Simulation summary

Cu1 O3 Sr2 [Immm] by HSE06 hybrid DFT → density of states within about 0.4 eV of the Fermi level 0.098 states/eV per atom
Mg1 Sb1 Zr1, (001) thin film, with a thickness of about 7 Å, orientation given in the ordered crystal's own axes by WC → work function 3.55 eV
Mo2 Nb1 Se4 Te2, substitutional W on the Mo site (next to 6 Se) in a sheet, 1 out of 6 by r2SCAN+rVV10 (remark: doubtful: the cells may differ in a second way, such as a distortion that only some of them made, so their differences needn't come from the stated change) → density of states within about 0.4 eV of the Fermi level 0.496 states/eV per atom
F6 Ga1 Ru1 [R3̄], neutral interstitial Cu atom, simulation box of 32 atoms by r2SCAN meta-GGA → net spin moment of the cell 3 μB, largest spin moment on one atom 0.541 μB
Ca1 Mn1 Sb2 [P4/nmm], (100)-oriented surface, d_slab = 6.4 Å by HSE06 hybrid DFT (remark: not the ground state) → density of states within about 0.2 eV of the Fermi level 0.437 states/eV per atom, spin polarisation near the Fermi level 43.44 %, largest spin moment on one atom 3.729 μB
Al2 Au2 Zr1, (100) thin film, around 8 angstroms thick, outermost aluminum swapped out for tin by DFT (PBEsol) → density of states within about 0.2 eV of the Fermi level 0.559 states/eV per atom
PbSnSe2 [P4/nmm] by r2SCAN meta-GGA → formation energy -0.54 eV per atom
TaCu2Zn3 [P4/mmm], neutral Zn-on-Ta antisite, 24-atom cell, from the pure elements by TPSS (remark: doubtful: it includes the strain energy of another functional's geometry) → formation energy 0.51 eV
Co1 Cr1 Fe1 Ga1 [F4̄3m], (110)-oriented surface, d_slab = 4.0 Å by r2SCAN meta-GGA (remark: doubtful) → density of states within about 0.2 eV of the Fermi level 0.872 states/eV per atom, spin polarisation near the Fermi level -33.33 %, largest spin moment on one atom 2.727 μB
Sr2Zn3Al4Si [P-4m2], neutral Zn interstitial, 30-atom cell, from the pure elements by PET-OMat-S (machine-learned potential) → formation energy 1.94 eV
Pb1 S2 Sn1 [C2/m], (010)-oriented surface, d_slab = 8.2 Å by DFT-LDA (remark: doubtful: it includes the strain energy of another functional's geometry) → surface energy 0.33 J/m²
VRu4Ge3 [I4/mmm], neutral Ru vacancy, 32-atom cell, from the pure elements by DFT (PBEsol) → formation energy 0.91 eV
LaTaN2O [Pmc21], P substituting for N (4-fold site), 1 in 16 by HSEsol → theoretical widest gap near the Fermi level 1.572 eV, theoretical gap between filled and empty levels 1.572 eV [lab value: undoped LaTaN2O (monoclinic perovskite, C2/m): band gap 1.95 eV (powder, UV-vis diffuse reflectance)]
C2 Ge3 Si3 Sn2 [C2], neutral Ge-on-C antisite defect, pure-element reservoirs, 30-atom supercell by r2SCAN meta-GGA → formation energy -0.24 eV
As4 Hf3 Sr1 [P6₃/mmc], neutral vacancy on the As sublattice (next to 3 Hf and 3 Sr), pure-element reservoirs, 48-atom supercell by HSE06 hybrid DFT (remark: doubtful: it includes the strain energy of another functional's geometry) → formation energy 3.27 eV
Al1 Mo2 [P3̄m1], (101̄1)-oriented surface, d_slab = 8.8 Å by r2SCAN+SOC → work function 3.90 eV
Cs1 Nb1 Te4 Tl2 [I4̄2m], (001)-oriented surface, d_slab = 4.5 Å by r2SCAN meta-GGA → surface energy 0.12 J/m²
Ge3 Nb2 Zr3 [P6₃/mcm] by DFT (PBEsol) → density of states within about 0.4 eV of the Fermi level 0.601 states/eV per atom
Ba1 F4 Mn1 [Cmc2₁], (010)-oriented surface, d_slab = 22.6 Å by LDA+U (remark: not the ground state) → ionization potential 4.99 eV
BaTa2O6 [C2/m], (110) surface, 14.3 Å film by r2SCAN+D3(BJ)-ATM → ionization potential 6.88 eV
Pd1 Rh2 Ti3 [P4/mmm], (101)-oriented surface, d_slab = 11.2 Å by r2SCAN meta-GGA → density of states within about 0.2 eV of the Fermi level 0.884 states/eV per atom
Bi1 Mn1 O4 [I4₁/amd], (110)-oriented surface, d_slab = 10.2 Å by HLE16 → largest spin moment on one atom 2.754 μB
Co2 La1 [P6/mmm], (112̄0)-oriented surface, d_slab = 5.8 Å by HISS (remark: doubtful) → work function 2.82 eV
Fe1 In1 Zr2 [P4/mmm], (110)-oriented surface, d_slab = 6.7 Å by DFT (PBEsol) → surface energy 1.57 J/m²
Pd1 Pt8, (110) thin film, t_film ≈ 12 Å, surface ∥ parent {100}_cubic, outermost Pt → Ir by MS1 → density of states within about 0.2 eV of the Fermi level 1.452 states/eV per atom
B4NP2As [Cm] by r2SCAN meta-GGA → volume 11.1 Å³ per atom
La4MoSeS2Te8 [Cm] by HSE06+D3(BJ) (remark: doubtful: it includes the strain energy of another functional's geometry) → energy of mixing from La2SeSTe4 and La2MoSTe4 in the Amm2 structure 3.248 meV/atom
P1 Sc2 Te2 [R3̄m], nanosheet, 1-layer slab by DFT-LDA (remark: doubtful) → work function 5.67 eV
Li₂H₈AsPC₂O₆ [P2₁] by r2SCAN+rVV10 → formation energy -1.18 eV per atom
C3 Hf4 N1 [P4/mmm], (110)-oriented surface, d_slab = 9.2 Å by SOGGA → density of states within about 0.2 eV of the Fermi level 0.170 states/eV per atom
Al1 Pd1 Y1 [Pnma], neutral interstitial N atom, simulation box of 24 atoms by HSE06 hybrid DFT → density of states within about 0.4 eV of the Fermi level 0.360 states/eV per atom
Br5 Cs1 Rb4 [I4/mmm] by r2SCAN+D3(BJ) → formation energy -2.15 eV per atom